DFT results

Q: What does LDA give for cubic boron nitride in F4̄3m (+2% uniaxial deformation along [001])?
A: The V/N is 5.8 Å3/atom.
When unstrained BN (F-43m) is measured, the volume is 5.91 Å³/atom (diffraction).

Q: What does rVV10 give for cubic carbon monoxide in P2₁3?
A: The V/N is 20.0 Å3/atom.

Q: What does MACE-MPA-0 (machine-learned potential) give for tetragonal Ba₂IrZnN in P4/mmm (+2% uniaxial deformation along [110])?
A: The V/N is 26.9 Å3/atom.

Task: estimate the r²SCAN+D3(BJ) result for rhombohedral PtN₂O₂ in R3̄m.
Answer: V/N 13.6 Å3/atom

Task: estimate the PET-OMat-S (machine-learned potential) result for tetragonal InGa₂P₂As in I4̄m2.
Answer: V/N 23.6 Å3/atom

Task: estimate the r2SCAN result for rhombohedral Ti₂W₃ in R3̄m (+2% isotropic strain within the (0001) plane).
Answer: V/N 16.2 Å3/atom

Q: What does PET-OMAD-S (machine-learned potential) give for monoclinic ordered In₀.₅Al₀.₅Se in C2/m?
A: The V/N is 28.3 Å3/atom.

Task: estimate the HSE12s result for L10 MnPd.
Answer: V/N 15.9 Å3/atom
In experiments on it, the volume is 14.84 Å³/atom (diffraction).

Task: estimate the PBEsol result for cubic ScCdPt₄ in F4̄3m.
Answer: V/N 17.1 Å3/atom

Q: What does HSE06 give for tetragonal Li₂GeMoN₄ in I4̄ (+2% isotropic strain within the (001) plane)?
A: The V/N is 12.0 Å3/atom.

Task: estimate the PBEsol result for rhombohedral BaPtZnIn in R3m (+1.5% uniaxial deformation along [0001]).
Answer: V/N 26.0 Å3/atom

Task: estimate the SG4 result for Ti3CuN2 in P63/mmc.
Answer: V/N 11.3 Å3/atom